We ran PET-MAD-S 1.6 (machine-learned potential) on MoNbCN (Pmm2) (remark: without LO-TO splitting) and found that its ω_max(Γ) is 664 cm-1.
We ran PBE+D3(BJ) on 1T-platinum diselenide (P-3m1, #164) (+1% uniaxial deformation along [0001]) (remark: without LO-TO splitting) and found that its ω_max(Γ) is 217 cm-1.
When trinickel aluminide (Fm-3m, #225) is calculated with DFT-PBEsol (remark: without LO-TO splitting), the ω_max(Γ) is 334 cm-1.
When LiFe2Tl (P63/mmc, #194) is calculated with SevenNet-l3i5 (machine-learned potential) (remark: without LO-TO splitting), the ω_max(Γ) is 379 cm-1.
We ran DFT-r2SCAN on KBiTe2 (R-3m, #166) ((0001) in-plane biaxial strain of -0.8%) (remark: without LO-TO splitting) and found that its ω_max(Γ) is 132 cm-1.
We ran rigid-ion Morse (force field) on ZrGeSi2O8 (Pm, #6) (remark: without LO-TO splitting) and found that its ω_max(Γ) is 990 cm-1.
When CuAl3 (C2/m) (+1.2% uniaxial strain along [100]) is calculated with EAM (force field) (remark: without LO-TO splitting), the ω_max(Γ) is 441 cm-1.
We ran DFT-PBEsol on zinc-blende CdTe (F-43m) (remark: without LO-TO splitting) and found that its ω_max(Γ) is 142 cm-1. When it is measured, the highest zone-centre phonon is 141 cm⁻¹ (Raman scattering).
We ran PET-OMat-S (machine-learned potential) on In2BiSbS4 (C2/m, #12) (remark: without LO-TO splitting) and found that its ω_max(Γ) is 225 cm-1.
We ran PBE+SOC on trigonal selenium (P3121, #152) (remark: without LO-TO splitting) and found that its ω_max(Γ) is 230 cm-1. Measurements on it find a highest zone-centre phonon of 233 cm⁻¹ (trigonal, vibrational spectroscopy).
We ran GFN1-xTB (tight binding) on omega-phase titanium (remark: without LO-TO splitting) and found that its ω_max(Γ) is 279 cm-1.
When α-alane (aluminum hydride) (P = 4.5 GPa) is calculated with PET-MAD-S 1.6+D3(BJ) (machine-learned potential) (remark: without LO-TO splitting), the ω_max(Γ) is 2111 cm-1.
When CuPt-ordered InGaP2 (R3m) is calculated with DFT-PBEsol (remark: without LO-TO splitting), the ω_max(Γ) is 351 cm-1. Measurements on InGaP2 (alloy, F-43m) find a highest zone-centre phonon of 372 cm⁻¹ (infrared transmission).
When SnSiO4 (P2, #3) is calculated with MACE-MPA-0 (machine-learned potential) (remark: without LO-TO splitting), the ω_max(Γ) is 1113 cm-1.
We ran CHGNet 0.3.0 (machine-learned potential) on InGaSb2 (P3m1, #156) ((0001) in-plane biaxial strain of -2%) (remark: without LO-TO splitting) and found that its ω_max(Γ) is 154 cm-1.
When NiAs-type platinum monobismuthide (P63/mmc, #194) is calculated with DFT-PBE (remark: without LO-TO splitting), the ω_max(Γ) is 158 cm-1.
When copper(I) telluride (Fm-3m, #225) (P = 9 GPa) is calculated with PET-OMat-S (machine-learned potential) (remark: without LO-TO splitting), the ω_max(Γ) is 159 cm-1.
We ran AM05 on Sc2O2Se (I4/mmm, #139) (remark: without LO-TO splitting) and found that its ω_max(Γ) is 597 cm-1.
When MgZnO2 (Cmmm) (-0.8% biaxial strain in the (001) plane) is calculated with DFT-r2SCAN (remark: without LO-TO splitting), the ω_max(Γ) is 604 cm-1.
When alpha-lithium aluminate (R-3m, #166) (-0.5% uniaxial deformation along [0001]) is calculated with DFT-PBE (remark: without LO-TO splitting), the ω_max(Γ) is 704 cm-1.
We ran DFT-PBE on NaGdO2 (I41/amd, #141) (remark: without LO-TO splitting) and found that its ω_max(Γ) is 392 cm-1.
We ran PET-MAD-S 1.6 (machine-learned potential) on WMoO6 (P4/nmm) (-0.5% biaxial strain in the (110) plane) (remark: without LO-TO splitting) and found that its ω_max(Γ) is 1032 cm-1.
We ran MACE-MPA-0 (machine-learned potential) on NaBiTe2 (Fdd2, #43) (remark: without LO-TO splitting) and found that its ω_max(Γ) is 118 cm-1.
When ZrTaSi4 (Amm2) is calculated with SevenNet-l3i5 (machine-learned potential) (remark: without LO-TO splitting), the ω_max(Γ) is 385 cm-1.